body-centered cubic vanadium metal, (10$\bar{1}$0) surface, 11.1 Å slab by HISS → calculated bandgap 0.00 eV [observed: bulk V (Im-3m): band gap = 0 eV (a metal, no gap)]
Au2GaSn2 [Cmc21], (010) surface, 19.4 Å film by r2SCAN+SOC (remark: doubtful: it includes the strain energy of another functional's geometry) → γ$_{surf}$ 0.66 J/m²
In2Al2N3P [P3m1], neutral Al vacancy (site 1 of 2), 32-atom cell by r²SCAN → mean outward relaxation of the nearest neighbours around the defect 0.251 Å, largest displacement magnitude among host-lattice atoms 0.473 Å
Ga$_{6}$AlN$_{7}$ [Cm], neutral vacant gallium site (site 1 of 6), supercell size: 28 atoms by r2SCAN0 (remark: doubtful: the moment doesn't fit the electron count, so bands are partly filled on this k-mesh) → calculated maximum gap around the Fermi energy 1.020 eV, calculated energy separation between the highest filled and lowest empty states 0.000 eV, net spin magnetic moment per cell 2 μ_B, maximum spin magnetic moment on a single atom 0.612 μ_B
Sc2O [I41/amd] by r²SCAN → heat of formation -2.17 eV/atom
PbN3Br [Pnma], point defect C_{N} (site 3 of 3), substitution level 1/24 by r²SCAN → ΔE$_{sub}$ 2.34 eV
Zr6Fe7 [R-3m] by PBEsol+DMFT → calculated bandgap 0.00 eV
enargite-type Cu$_{3}$SbS$_{4}$, copper-site indium (site 2 of 2), 1 of 12 replaced by GGA-PBEsol → ΔE$_{sub}$ -0.26 eV
V4SbSe8 [F-43m], (001) surface, 10.2 Å film by HISS → magnetic moment per atom 0.61 μB/atom
HfTaIr$_{6}$ [Fm$\bar{3}$m] by PET-MAD-S 1.6 (machine-learned potential) → V/N 15.1 Å^3/atom
Mg3Y4Co2 [P2/m] by r²SCAN → V/N 23.9 Å^3/atom
Al6C3N2 [R-3m], Mo substituting for Al (next to 3 C), 1 in 18 by GGA-PBEsol (remark: doubtful) → ΔE$_{sub}$ 2.73 eV